B6N3AsP2 (P31m, no. 157)
functional: DFT-PBE
density: 3.675 g/cm³
mean distance to the nearest neighbour: 1.711 Å
lattice constant a: 5.081 Å
lattice constant c: 4.926 Å
mean distance from P to its 4 nearest neighbours: 1.887 Å
mean distance from As to its 4 nearest neighbours: 1.973 Å

TaMo2SbN2 (P4mm, no. 99)
functional: PET-OMAD-S (machine-learned potential)
remark: doubtful: the cell is unstable against strain in DFT
shear modulus (Hill average): 73.61 GPa
Young's modulus (Hill average): 199.5 GPa
elastic constant C11: 403.0 GPa
elastic constant C12: 170.3 GPa
elastic constant C13: 158.6 GPa
elastic constant C33: 306.4 GPa

GaB5Sb2As4 (Cm, no. 8)
functional: DFT-PBEsol
remark: doubtful: it includes the strain energy of another functional's geometry
energy of mixing from GaB5As6 and GaB5Sb6 in the Cm structure: 40.95 meV/atom

(11-20)-oriented ZrSiC2 surface (P6_3mc, no. 186), film 8.2 angstroms in thickness
functional: DFT-PBEsol
surface energy: 1.21 J/m²

LaFe4P12 (Im-3, no. 204), neutral P-on-Fe antisite (P_{Fe}), supercell of 34 atoms
functional: DFT-PBE
remark: doubtful: the average over energy may be far from the value at the Fermi level itself, and can even change the other way
density of states within about 0.4 eV of the Fermi level: 0.143 states/eV per atom

(100)-oriented orthorhombic ZnSb surface (Pbca, no. 61), film 9.4 angstroms in thickness
functional: LAK
remark: doubtful: it includes the strain energy of another functional's geometry
surface energy: 0.32 J/m²

Al2PSb (R3m), (11-20) surface, 16.6 Å film
functional: PBE+D3
electron affinity: 4.19 eV

InAlPSb (R3m), neutral Sb vacancy, 28-atom cell
functional: DFT-PBE
density of states within about 0.4 eV of the Fermi level: 0.167 states/eV per atom

stishovite (SiO2) (P42/mnm), (100) surface, 10.5 Å film
functional: DFT-PBEsol
ionization potential: 8.60 eV
observed: SiO2 (amorphous): ionisation energy 9.4 eV

HfZr3 (P-6m2), (11-20) surface, 7.9 Å film
functional: DFT-PBEsol
mean distance to the nearest neighbour: 3.000 Å
distance between the film's outermost nuclei: 6.079 Å
shortest distance between two atoms: 2.984 Å

BaSrO2 (P4/mmm, no. 123)
functional: DFT-PBEsol
volume: 19.2 Å³ per atom

As3PNb4O16 (P1, no. 1)
functional: HSE06@PBE
calculated band gap: 3.91 eV

CsCl-type CsI (Pm-3m), (110) surface, 12.7 Å film
functional: DFT-PBEsol
electron affinity: 1.49 eV
observed: CsI (Pm-3m): electron affinity 0.1 eV

HfSeTe (P3m1, no. 156), nanosheet, 1-layer-thick film
functional: vdW-DF-C09
density of states within about 0.2 eV of the Fermi level: 0.205 states/eV per atom

B4P3N (P-43m)
functional: SCAN
formation energy: -0.36 eV per atom

CoFe (Cmmm, no. 65)
functional: DFT (LDA)
net magnetic moment: 2.07 μB per atom
observed: CoFe (Pm-3m): net moment 2.42 μB/atom (at room temperature, by vibrating sample magnetometry, on an annealed powder)